Computed values

BiTiTaO6 in Pna21 by HSEsol => magnetic moment 0.00 μB/atom
Lu4Zr3O12 in P-1 by DFT (r2SCAN) => volume 12.7 Å³/atom
Li2Ca3N6 in P63/mcm by DFT (r2SCAN) => density 2.67 g/cm³, energy above competing phases 74 meV/atom, cohesive energy 4.03 eV/atom, states at Fermi level 0.24 per eV per atom
Li2SiS3 in Cmc21 by DFT (r2SCAN) => reflectance at 58.4 nm by TDDFT 7 %, reflectance at 30.4 nm by TDDFT 0.16 %, depth of absorption at 58.4 nm by TDDFT 23.8 nm, depth of absorption at 30.4 nm by TDDFT 410.5 nm
Mg9Ni8O18 in P321 by r2SCAN+U (remark: the magnetic order is undecided) => magnetic moment 0.00 μB/atom
Pb3GeTe3S in R3m by hybrid DFT (HSE06) => computed band gap 0.72 eV
InGaMoO6 in P321 by DFT (r2SCAN) => magnetic moment 0.00 μB/atom
AlSbO4 in P-421m, gap: G0W0, wavelength: 589, thickness: 500 by r2SCAN with independent particles and G0W0's gap, where absorption reaches 1 per μm (remark: 2.16 eV above the gap) => photon energy at which absorption reaches 1 per μm 4.53 eV
PbBiO2I in Cmcm by Meep, on r2SCAN with the gap of HSE06 => efficiency of a flat lens's zone at 633 nm 63 %
Zr3S2(20-21) surface in P63/mmc by DFT (r2SCAN) => work function 4.05 eV
Li2CaGe2Te4 in R-3m by DFT (r2SCAN) => electronic permittivity 11.54
SrTa3Ir2PtCuSn4 in R3m by DFT (r2SCAN) => magnetic moment 0.00 μB/atom
ZnWO4 in P2/c by r2SCANh, of the electrons alone, at long wavelengths => birefringence 0.148, refractive index 2.147 [observed: refractive index 2.19 (single crystal, at 633 nm)]
Ni(ClO3)2 in P21/c, temperature: 300 by hybrid DFT (HSE06) => share of the heat-carrying phonons' scattering that is by four-phonon collisions at 300 K by the Boltzmann equation in HSE06 29.3 %, free path beyond which half of the heat is carried at 300 K by the Boltzmann equation in HSE06 17.0 nm
Cu2Pa4O11 in C2221, temperature: 300 by Boltzmann equation in PET-MAD, on a structure that the potential relaxed and DFT didn't => share of the lattice thermal conductivity that is tunnelling between modes at 300 K by the Boltzmann equation in a learned potential 37.00 %, share of the heat-carrying phonons' scattering that is by four-phonon collisions at 300 K by the Boltzmann equation in a learned potential 10.4 %, free path beyond which half of the heat is carried at 300 K by the Boltzmann equation in a learned potential 10.6 nm, lattice thermal conductivity along a at 300 K by the Boltzmann equation in a learned potential 1.04 W/(m K), lattice thermal conductivity along b at 300 K by the Boltzmann equation in a learned potential 1.31 W/(m K), lattice thermal conductivity along c at 300 K by the Boltzmann equation in a learned potential 1.25 W/(m K)
Sc3B4S in P-6m2 by DFT (r2SCAN) => volume 11.8 Å³/atom
Cs2SnGeTe4 in P21/c by hybrid DFT (HSE06) => computed least direct gap 1.81 eV
Nb2Mn3Ni in P63/mmc by DFT (r2SCAN) => bulk modulus 134 GPa
TiBeSi in P63/mmc by phonons alone in r2SCAN, at 300 K => mean free path of electrons at 300 K in r2SCAN 16.5 nm
CuMgTiO4 in Imma by r2SCAN+U => formation energy -2.48 eV/atom
Pd6AuSb in Fm-3m, spin-orbit: if heavy by the bands' velocities (r2SCAN, with PBEsol's spin-orbit correction) => plasma energy in r2SCAN, with any correction for spin-orbit coupling 2.75 eV
ScCoB2 in Cmcm by DFT-PBEsol => formation energy -0.71 eV/atom
ordered Sn0.25Ge0.25Si0.5 in I-42d by DD-RSH-CAM with spin-orbit coupling => computed band gap 0.87 eV
RbSn3Sb3 in Pnma by hybrid DFT (HSE06) => computed band gap 0.86 eV
Ta2B2As in R-3m by vdW-DF3-opt2 => magnetic moment 0.00 μB/atom
Sr8MnGe in P63/mmc by DFT (r2SCAN) => largest atomic moment 3.94 μB, magnetisation 0.00 T, size of the spin polarisation at Fermi level 0.00 %, lead of parallel spins over the best other order -80 meV per magnetic atom
CaGeO3 perovskite(011) surface in Pnma by DFT (r2SCAN) => surface energy 1.23 J/m2
MgAl2SiAs4 in I-42m, temperature: 300 by DFT (r2SCAN) => lattice thermal conductivity along c at 300 K by the Boltzmann equation in r2SCAN 37.19 W/(m K)
Ag3Sn2Ge3P6 in I-43m by DFT (r2SCAN) => magnetic moment 0.00 μB/atom
TaB in I41/amd by DFT (r2SCAN) => volume 11.2 Å³/atom [observed: TaB (Cmcm): volume 11.21 Å³/atom (diffraction)]
HoCoSb in F-43m by DFT (r2SCAN) => bulk modulus 88 GPa
Hg2TeF5 in C2, wavelength: 326, thickness: 10 by DFT (r2SCAN) => least plasma energy over polarisations 0.02 eV, ratio of the second-greatest to the greatest of the three principal plasma energies 0.99, width of the clear window above the lowest plasmon 1.53 eV, reflectance at 326 nm 17 %, plasmonic quality −ε1/ε2 at 326 nm 0.00, lightness L* 40